Compound; Symmetry; Case; Functional; Result; observed
NiAs-type barium monoxide; -; -; DFT (r2SCAN); B_0 75 GPa; BaO (Fm-3m): bulk modulus = 74.06 GPa (298 K, isothermal)
BeHg₄S₃Te₂; R3m; -; PET-MAD-S 1.6 (machine-learned potential); "C44 13.63 GPa; ν (Hill average) 0.356; longitudinal sound velocity v_l (polycrystalline) 3.162 km/s; isotropic aggregate V_S 1.494 km/s; Debye temperature from elastic constants 166.5 K"; -
chalcopyrite-type CuN₂P; -; -2.4% biaxial strain in the (110) plane, other dimensions held; r2SCAN+D3(BJ); "ΔE vs. the undeformed cell 20.02 meV per atom; direction-averaged in-plane stress σ_ip (positive for tension) -14.91 GPa"; -
HfS₄W; P6̄m2; on the lattice of WMoS4; DFT (LDA); calculated E_g 0.00 eV; -
AsIn₄N₂P; Pm; +6.75% shear strain between [010] and [001]; DFT (PBEsol); lowest Γ-point phonon frequency excluding acoustic modes (imaginary reported as negative) 38.01 cm-1; -
Cl₅K₂STa; I4mm; -; HSE06+BSE; "binding energy of the lowest Q = 0 exciton 1.733 eV; lowest dipole-allowed exciton energy 2.394 eV"; -
vanadium diboride (VB₂); R3̄m; -; hybrid DFT (HSE06); lowest Γ-point phonon frequency excluding acoustic modes (imaginary reported as negative) 293.7 cm-1; -
LaRh2B2O; I4/mmm; -; PET-MAD-S 1.6 (machine-learned potential); lowest Γ-point phonon frequency excluding acoustic modes (imaginary reported as negative) 99.62 cm-1; -
B2 YZn; Pm3̄m; at 1 GPa; DFT (PBEsol); "C44 48.59 GPa; ν (Hill average) 0.283; longitudinal sound velocity v_l (polycrystalline) 4.422 km/s; isotropic aggregate V_S 2.431 km/s; Debye temperature from elastic constants 290.2 K"; "YZn (Pm-3m): Debye temperature = 307 K (from the elastic constants, on a single crystal); YZn (Pm-3m) at ambient pressure: C44 = 47.3 GPa (single crystal, single-crystal measurement)"
ordered Sr₀.₈Ba₀.₂S; I4/mmm; -; DFT (PBEsol); electron effective mass 0.43 m0; -
AuCoTa; P6₃/mmc; -; DFT (PBEsol); "ρ 16.48 g/cc; average nearest-neighbor distance 2.569 angstrom; unit-cell edge length a 4.383 angstrom; lattice constant c 5.293 angstrom; mean distance between the gold site and the 14 closest atoms 2.826 angstrom"; -
AuLiMgZr; F4̄3m; -; AM05+SOC; cell volume per atom 17.5 Å³/atom; -